Ce2TeI2 (R-3m)
functional: r2SCAN+rVV10
V/N: 37.6 Å³/atom

orthorhombic SnTe (No. 62)
functional: vdW-DF3-opt2
V/N: 31.9 Å³/atom
experiment: SnTe (Fm-3m): volume = 31.11 Å³/atom (diffraction)

trigonal ZnBaO$_{2}$ (No. 152)
functional: r2SCAN+U
V/N: 16.8 Å³/atom
experiment: volume = 16.84 Å³/atom (diffraction)

hexagonal W$_{2}$Ti$_{3}$Si$_{3}$C (No. 193)
functional: DFT-r2SCAN
V/N: 13.6 Å³/atom

KZnRhSe3 (R3m)
functional: DFT-HSE06
V/N: 22.8 Å³/atom

monoclinic Ru$_{8}$Tl$_{8}$O$_{27}$ (No. 5)
functional: r2SCAN+U
V/N: 12.3 Å³/atom

trigonal RuBaO$_{3}$ (No. 150)
functional: DFT-r2SCAN
V/N: 14.6 Å³/atom
experiment: RuBaO3 (R-3m): volume = 13.78 Å³/atom (diffraction)

monoclinic ordered BeGe$_{0.5}$Si$_{0.5}$As$_{2}$ (No. 4)
functional: r2SCAN+rVV10
V/N: 19.2 Å³/atom

Ba3AlO3NHF (Cmce)
functional: r2SCAN+rVV10
V/N: 15.4 Å³/atom

CsRbMo₃Tc₃Sb₃Se₃ (P2₁/m)
functional: DFT (LDA)
V/N: 24.7 Å³/atom

LaB2C2 (P4/mbm)
functional: DFT-r2SCAN
V/N: 11.6 Å³/atom
experiment: volume = 11.55 Å³/atom (diffraction)

triclinic W$_{8}$Sb$_{16}$O$_{47}$Se (No. 1)
functional: r2SCANh
V/N: 14.6 Å³/atom

orthorhombic TaBe$_{2}$N$_{3}$ (No. 36)
functional: DFT-r2SCAN
V/N: 9.5 Å³/atom

monoclinic Ir$_{3}$O$_{8}$ (No. 14)
functional: DFT-r2SCAN
V/N: 10.9 Å³/atom

Au6AlSe2 (P21/m)
functional: DFT-PBEsol
V/N: 19.9 Å³/atom

ZrRu3C (Pm-3m)
functional: DFT-HSE06
V/N: 13.2 Å³/atom

triclinic Sc$_{2}$GeO$_{5}$ (No. 2)
functional: DFT-r2SCAN
V/N: 12.2 Å³/atom
experiment: Sc2GeO5 (C2/c): volume = 12.69 Å³/atom (diffraction)

hexagonal Al$_{3}$Fe$_{7}$B$_{8}$ (No. 191)
functional: DFT-r2SCAN
V/N: 8.6 Å³/atom

tetragonal Ti$_{2}$HfO$_{6}$ (No. 141)
functional: DFT-r2SCAN
V/N: 12.3 Å³/atom

tetragonal Si$_{2}$BP (No. 122)
functional: r2SCAN+rVV10
V/N: 15.1 Å³/atom

orthorhombic AlBa$_{2}$HF$_{6}$ (No. 62)
functional: r2SCAN+rVV10
V/N: 16.5 Å³/atom

LiTlZr2S4 (R-3m)
functional: DFT-r2SCAN
V/N: 21.0 Å³/atom

triclinic Sn$_{12}$Zn$_{12}$As$_{6}$P$_{17}$N (No. 1)
functional: r2SCANh
V/N: 22.7 Å³/atom

monoclinic Mg$_{2}$YCa$_{2}$LiS$_{6}$ (No. 12)
functional: r2SCAN+rVV10
V/N: 20.0 Å³/atom